Simulation summary

With HSE06+BSE, we obtain for TlZnCsF$_4$ [#107] a lowest direct exciton binding energy of 1.149 eV, a first bright exciton energy E$_X$ of 4.624 eV and an index of refraction at 589 nm (excitons included) of 1.783.
Calculations on SnPb$_5$S$_4$Se$_2$ [#164] (biaxially strained by +2.4% in the (11$\bar{2}$0) plane) with DFT-r2SCAN yield a cell volume per atom of 28.0 Å³ per atom.
Calculations on InAgMg$_2$Se$_4$ [#121] (biaxially strained by -0.75% in the (100) plane) with DFT-PBEsol yield an energy relative to the unstrained structure of 0.372 meV per atom and a half-trace of the in-plane stress tensor (compression negative) of -0.299 GPa.
Calculations on Al$_2$GaInSb$_2$As$_2$ [#8] with DFT-PBEsol yield a cell volume per atom of 27.1 Å³ per atom.
With DFT-r2SCAN, we obtain for Fe$_5$S$_4$ [#87] a cell volume per atom of 15.1 Å³ per atom.
With DFT-r2SCAN, we obtain for Cd$_2$K$_2$OSe$_2$ [#12] a heat of formation of -1.18 eV per atom.
Calculations on VAlGaInAs$_4$ [#6] with DFT (LDA) yield a largest atomic spin magnetic moment of 2.232 μ_B.
Calculations on AlAgPdHf [#216] (at 20 gigapascals) with DFT-PBEsol yield a DOS within ~0.2 eV of E$_F$ of 0.356 states/eV per atom and a mean Fermi velocity ⟨v$_F$⟩ of 5.335 10⁵ m/s.
Calculations on PdTaGeSi [#31] with vdW-DF-cx yield a calculated bandgap energy of 0.00 eV.
With DFT-r2SCAN, we obtain for BeCd3S4 [P-43m] (+1% biaxial strain in the (001) plane) an ε$_s$ of 9.1.
Calculations on AgAuRhY [#47] with DFT-HSE06 (remark: without LO-TO splitting) yield a highest-frequency Γ mode without LO–TO splitting of 189 1/cm.
Calculations on barium metaniobate [#12] (uniaxial [001] strain of -2.4%, laterally clamped) with SevenNet-l3i5 (machine-learned potential) yield an energy relative to the unstrained structure of 4.073 meV per atom and a uniaxial stress (tension positive) of -3.462 GPa.
With DFT-PBEsol, we obtain for AgPdY$_2$ [#123] (biaxially strained by -2% in the (110) plane) (remark: without LO-TO splitting) a highest-frequency Γ mode without LO–TO splitting of 183 1/cm.
With MACE-MPA-0 (machine-learned potential), we obtain for ZnAg$_2$SiS$_4$ [#7] (-1% [001] uniaxial strain) a min. optical phonon freq. at Γ (imag. as negative) of 28.98 1/cm.
Calculations on PdRu$_3$Y$_4$ [#123] with DFT-r2SCAN yield a calculated bandgap energy of 0.00 eV.
With DFT-PBEsol, we obtain for AlV$_2$ [#139] an elastic stiffness coefficient c$_{13}$ of 101.8 GPa, an elastic stiffness coefficient c$_{33}$ of 247.8 GPa, an elastic stiffness coefficient c$_{44}$ of 123.4 GPa, an intraband plasma frequency ω$_p$ (isotropic average) of 4.029 eV, a free-carrier plasma energy in the ab plane of 4.688 eV and a ħω_p,c of 2.174 eV.
Calculations on ZnNiRhZr [#216] with DFT-PBEsol yield a min. optical phonon freq. at Γ (imag. as negative) of 146.9 1/cm.
Calculations on ZnRhPt$_2$ [#25] with SevenNet-0 (machine-learned potential) yield a min. optical phonon freq. at Γ (imag. as negative) of 63.87 1/cm.
Calculations on TiHf$_2$GeC$_4$ [#156] with PET-MAD-S 1.6 (machine-learned potential) yield a bulk modulus of 150 GPa.
With SG4, we obtain for HgAg$_2$GeTe$_4$ [#82] a heat of formation of -0.03 eV per atom.
Calculations on AgAl4 [R-3m] (on the lattice of CoAl4) with DFT-r2SCAN yield a DOS within ~0.2 eV of E$_F$ of 0.294 states/eV per atom.
With LAK, we obtain for AlNiCrTi [#216] (-1.2% [001] uniaxial strain) a largest atomic spin magnetic moment of 3.753 μ_B.
In experiments on Fe2CoSi (F-43m), the saturation moment per atom is 1.248 μB (inverse Heusler Xa (Hg2CuTi type)). With DFT-r2SCAN, we obtain for inverse Heusler Fe2CoSi [F-43m] a magnetization M of 1.31 μ_B/atom.
With DFT-r2SCAN, we obtain for CuNiSr$_2$As$_2$ [#187] (in the Sr$_2$NiCuP$_2$ lattice) (remark: doubtful) a ρ$_{ph}$(300 K) along c of 1880 μΩ cm.
With MS-B86bl, we obtain for CsLiMnTe2 [I-4m2] (+0.8% biaxial strain in the (001) plane) (remark: not the ground state) a calculated bandgap energy of 1.38 eV.
Calculations on magnesium metavanadate [#12] (uniaxial [100] strain of -3.6%, laterally clamped) with DFT-PBEsol (remark: doubtful: a label or description may not fit the structure that was computed) yield a calculated bandgap energy of 2.68 eV.
With DFT-r2SCAN, we obtain for V4NiGa [Cmmm] a cell volume per atom of 13.0 Å³ per atom.
With DFT-HSE06, we obtain for AgAu4Sn [F-43m] a min. optical phonon freq. at Γ (imag. as negative) of -45.43 1/cm.
Calculations on Ga$_2$SeTe$_2$ [#44] (biaxially strained by +3% in the (001) plane) with DFT (LDA) yield a cell volume per atom of 28.4 Å³ per atom.
Calculations on SnTiSi2O7 [C2] with DFT-r2SCAN yield a hole effective mass (harmonic mean over directions) of 2.031 m₀.
Calculations on Ca$_2$MgF$_6$ [#162] (+3% [0001] uniaxial strain) with DFT-r2SCAN yield a cell volume per atom of 13.6 Å³ per atom.
With DFT-r2SCAN, we obtain for Al$_2$Ga$_3$InN$_6$ [#115] (remark: doubtful) a hole effective mass (harmonic mean over directions) of 0.577 m₀.